Calculated properties

tetragonal KMnF3 (I4/mcm) / DFT (PBEsol) (remark: not the ground state) / lattice parameter along the a axis: 5.867 angstrom / lattice parameter c: 8.417 angstrom / ρ: 3.463 g/cm³ / avg. NN distance rNN: 2.228 angstrom / shortest F–neighbor distance in the first coordination shell: 2.098 angstrom / maximum distance from F to its first-shell neighbors: 2.104 angstrom; vs measured: a = 5.885, c = 8.376 Å (tetragonal, below Tc1, 95 K); KMnF3 (perovskite, Pm-3m): density 3.42 g/cm³
Ag2CuIn2 (C2/m) / r2SCAN meta-GGA / lattice parameter along the a axis: 10.90 angstrom / length of lattice vector b: 3.029 angstrom / lattice parameter c: 7.245 angstrom / ρ: 9.029 g/cm³ / avg. NN distance rNN: 2.692 angstrom / β (conventional cell): 128.5 degrees
Ag8In3Bi (R3m) / r2SCAN meta-GGA (remark: doubtful: the k-mesh, or the interpolation on it, may be too coarse) / lattice parameter along the a axis: 5.573 angstrom / lattice parameter c: 27.34 angstrom
SrSbAsO6 (P-31m) / r2SCAN meta-GGA / lattice parameter along the a axis: 5.081 angstrom / lattice parameter c: 10.92 angstrom / ρ: 5.174 g/cm³ / avg. NN distance rNN: 1.990 angstrom
TaNbPd (P4/nmm) / r2SCAN meta-GGA / lattice parameter along the a axis: 3.291 angstrom / lattice parameter c: 9.389 angstrom / ρ: 12.42 g/cm³ / avg. NN distance rNN: 2.748 angstrom / shortest Nb–neighbor distance in the first coordination shell: 2.815 angstrom / maximum distance from Nb to its first-shell neighbors: 3.291 angstrom
Zr2Sn (I4/mcm) / r2SCAN meta-GGA / lattice parameter along the a axis: 6.941 angstrom / lattice parameter c: 5.710 angstrom / ρ: 7.272 g/cm³ / avg. NN distance rNN: 2.910 angstrom / minimum Sn–neighbor distance d_min: 2.855 angstrom
Ta2Co (I4/mcm), under uniaxial strain of +1.5% in the [110] direction / r2SCAN meta-GGA / lattice parameter along the a axis: 6.103 angstrom / lattice parameter c: 4.958 angstrom / ρ: 15.14 g/cm³ / avg. NN distance rNN: 2.562 angstrom / shortest Co–neighbor distance in the first coordination shell: 2.479 angstrom / maximum distance from Co to its first-shell neighbors: 2.620 angstrom; vs measured: unstrained Ta2Co (I4/mcm): a = 6.116, c = 4.969 Å (diffraction)
Mo3RuIrPt (Amm2), at a pressure of 16 GPa / r2SCAN meta-GGA / lattice parameter along the a axis: 8.819 angstrom / length of lattice vector b: 2.716 angstrom / lattice parameter c: 14.21 angstrom / ρ: 15.14 g/cm³ / avg. NN distance rNN: 2.688 angstrom / shortest Pt–neighbor distance in the first coordination shell: 2.708 angstrom
1T-HfSe2 (P-3m1), under uniaxial strain of +4.5% in the [1-100] direction / HSE06+D3 / lattice parameter along the a axis: 3.856 angstrom / lattice parameter c: 6.284 angstrom / ρ: 7.087 g/cm³ / avg. NN distance rNN: 2.662 angstrom / shortest Se–neighbor distance in the first coordination shell: 2.662 angstrom / maximum distance from Se to its first-shell neighbors: 2.704 angstrom; vs measured: unstrained HfSe2 (CdI2 type, P-3m1): a = 3.748 Å; unstrained HfSe2 (P-3m1): density 7.46 g/cm³
Ga5AlN3As3 (P3m1) / r2SCAN meta-GGA / lattice parameter along the a axis: 3.569 angstrom / lattice parameter c: 17.98 angstrom / ρ: 5.378 g/cm³ / avg. NN distance rNN: 2.093 angstrom / shortest N–neighbor distance in the first coordination shell: 1.957 angstrom / maximum distance from N to its first-shell neighbors: 2.125 angstrom
SrRu2Ga5 (Immm) / r2SCAN meta-GGA / lattice parameter along the a axis: 3.980 angstrom / length of lattice vector b: 7.113 angstrom / lattice parameter c: 10.51 angstrom / ρ: 7.126 g/cm³ / avg. NN distance rNN: 2.564 angstrom / shortest Sr–neighbor distance in the first coordination shell: 3.343 angstrom
MnNbO3 (R-3c), magnetic ordering: ferromagnetic / r2SCAN meta-GGA / lattice parameter along the a axis: 5.363 angstrom / lattice parameter c: 14.01 angstrom / ρ: 5.593 g/cm³ / avg. NN distance rNN: 2.039 angstrom
LiNbO3-type ZnSnO3, -0.75% biaxial strain parallel to (11-20) / HSE06 hybrid DFT / lattice parameter along the a axis: 5.252 angstrom / lattice parameter c: 13.94 angstrom / ρ: 6.897 g/cm³ / avg. NN distance rNN: 2.005 angstrom / shortest O–neighbor distance in the first coordination shell: 1.994 angstrom / maximum distance from O to its first-shell neighbors: 2.335 angstrom; vs measured: unstrained ZnSnO3 (R3c): a = 5.262, c = 14.003 Å (powder)
Na2Se5 (C2/m) / HSE06 hybrid DFT / lattice parameter along the a axis: 9.401 angstrom / length of lattice vector b: 7.946 angstrom / lattice parameter c: 5.121 angstrom / ρ: 4.143 g/cm³ / avg. NN distance rNN: 2.591 angstrom / β (conventional cell): 112.5 degrees
MgLa3Ru (Pm-3m) / r2SCAN meta-GGA / lattice parameter along the a axis: 5.530 angstrom / ρ: 5.323 g/cm³ / avg. NN distance rNN: 2.994 angstrom / shortest Mg–neighbor distance in the first coordination shell: 3.910 angstrom / maximum distance from Mg to its first-shell neighbors: 3.910 angstrom
CoPt5Zn4 (P4/mmm), +1% biaxial strain parallel to (001) / r2SCAN meta-GGA / lattice parameter along the a axis: 2.847 angstrom / lattice parameter c: 17.40 angstrom / ρ: 15.25 g/cm³ / avg. NN distance rNN: 2.657 angstrom / shortest Pt–neighbor distance in the first coordination shell: 2.642 angstrom / maximum distance from Pt to its first-shell neighbors: 2.847 angstrom
Si2GeC3 (Cm), +1.6% biaxial strain parallel to (100) / r2SCAN meta-GGA / lattice parameter along the a axis: 31.13 angstrom / length of lattice vector b: 3.178 angstrom / lattice parameter c: 5.502 angstrom / ρ: 4.087 g/cm³ / avg. NN distance rNN: 1.907 angstrom / shortest Ge–neighbor distance in the first coordination shell: 1.956 angstrom
BaLaFeTaO6 (I-4) / DFT (PBEsol) / lattice parameter along the a axis: 5.633 angstrom / lattice parameter c: 8.142 angstrom / ρ: 7.830 g/cm³ / avg. NN distance rNN: 2.120 angstrom / shortest O–neighbor distance in the first coordination shell: 1.993 angstrom / maximum distance from O to its first-shell neighbors: 2.081 angstrom
Y2Ni4AlSi3 (P-4m2), +1.6% biaxial strain parallel to (001) / r2SCAN meta-GGA / lattice parameter along the a axis: 4.012 angstrom / lattice parameter c: 9.442 angstrom / ρ: 5.724 g/cm³ / avg. NN distance rNN: 2.461 angstrom / shortest Ni–neighbor distance in the first coordination shell: 2.277 angstrom / maximum distance from Ni to its first-shell neighbors: 2.368 angstrom
Y2RePt3Si4 (P-4m2), +3% biaxial strain in the (001) plane / r2SCAN meta-GGA / lattice parameter along the a axis: 4.295 angstrom / lattice parameter c: 9.557 angstrom / ρ: 10.00 g/cm³ / avg. NN distance rNN: 2.581 angstrom / shortest Re–neighbor distance in the first coordination shell: 2.464 angstrom / maximum distance from Re to its first-shell neighbors: 2.464 angstrom
Co2Au2InSb (P-6m2) / DFT (PBEsol) / lattice parameter along the a axis: 4.432 angstrom / lattice parameter c: 5.614 angstrom / ρ: 13.01 g/cm³ / avg. NN distance rNN: 2.626 angstrom
PbMoF6 (P312), under uniaxial strain of -1.5% in the [0001] direction / HSE06 hybrid DFT / lattice parameter along the a axis: 5.548 angstrom / lattice parameter c: 5.310 angstrom / ρ: 4.894 g/cm³ / avg. NN distance rNN: 2.022 angstrom / shortest F–neighbor distance in the first coordination shell: 1.957 angstrom / maximum distance from F to its first-shell neighbors: 1.957 angstrom
PdSn3 (Cmce), +2% biaxial strain parallel to (100) / r2SCAN meta-GGA / lattice parameter along the a axis: 17.04 angstrom / length of lattice vector b: 6.639 angstrom / lattice parameter c: 6.664 angstrom / ρ: 8.149 g/cm³ / avg. NN distance rNN: 2.844 angstrom / shortest Pd–neighbor distance in the first coordination shell: 2.827 angstrom; vs measured: PdSn3 (Cmce): a = 17.147, b = 6.458, c = 6.488 Å (diffraction, on the paper's own axes)
MgZnO2 (Cm), -1.6% biaxial strain in the (001) plane / r2SCAN meta-GGA / lattice parameter along the a axis: 11.56 angstrom / length of lattice vector b: 3.212 angstrom / lattice parameter c: 7.730 angstrom / ρ: 4.339 g/cm³ / avg. NN distance rNN: 1.956 angstrom / shortest Zn–neighbor distance in the first coordination shell: 1.959 angstrom
Ir7Hg (Fm-3m) / r2SCAN meta-GGA / lattice parameter along the a axis: 7.820 angstrom / ρ: 21.48 g/cm³ / avg. NN distance rNN: 2.765 angstrom / shortest Hg–neighbor distance in the first coordination shell: 2.765 angstrom / maximum distance from Hg to its first-shell neighbors: 2.765 angstrom
NbMoIr6 (P-6m2) / r2SCAN meta-GGA / lattice parameter along the a axis: 5.533 angstrom / lattice parameter c: 4.424 angstrom / ρ: 19.00 g/cm³ / avg. NN distance rNN: 2.722 angstrom / shortest Ir–neighbor distance in the first coordination shell: 2.712 angstrom / maximum distance from Ir to its first-shell neighbors: 2.821 angstrom
In2GaAlO6 (Cm) / r2SCAN meta-GGA / lattice parameter along the a axis: 12.31 angstrom / length of lattice vector b: 3.196 angstrom / lattice parameter c: 5.948 angstrom / ρ: 6.033 g/cm³ / avg. NN distance rNN: 1.913 angstrom / β (conventional cell): 96.65 degrees
BaPtSi3 (I4mm), -1.5% biaxial strain in the (001) plane / r2SCAN meta-GGA / lattice parameter along the a axis: 4.356 angstrom / lattice parameter c: 10.20 angstrom / ρ: 7.153 g/cm³ / avg. NN distance rNN: 2.635 angstrom / shortest Pt–neighbor distance in the first coordination shell: 2.441 angstrom / maximum distance from Pt to its first-shell neighbors: 2.596 angstrom; vs measured: unstrained BaPtSi3 (BaNiSn3 type, I4mm): a = 4.409, c = 10.013 Å
Mg3YLu2Ir2Au (Amm2) / r2SCAN meta-GGA / lattice parameter along the a axis: 4.003 angstrom / length of lattice vector b: 12.64 angstrom / lattice parameter c: 7.260 angstrom / ρ: 9.878 g/cm³ / avg. NN distance rNN: 2.801 angstrom
HfTi2N3 (C2/m) / r2SCAN meta-GGA / lattice parameter along the a axis: 9.715 angstrom / length of lattice vector b: 4.348 angstrom / lattice parameter c: 6.160 angstrom / ρ: 8.498 g/cm³ / avg. NN distance rNN: 2.118 angstrom / β (conventional cell): 108.2 degrees
Pt5Cu (P-62m) / r2SCAN meta-GGA / lattice parameter along the a axis: 4.733 angstrom / lattice parameter c: 4.593 angstrom / ρ: 19.36 g/cm³ / avg. NN distance rNN: 2.732 angstrom / shortest Pt–neighbor distance in the first coordination shell: 2.732 angstrom / maximum distance from Pt to its first-shell neighbors: 2.787 angstrom
NbCo4Al (F-43m) / r2SCAN meta-GGA / lattice parameter along the a axis: 6.580 angstrom / ρ: 8.290 g/cm³ / avg. NN distance rNN: 2.445 angstrom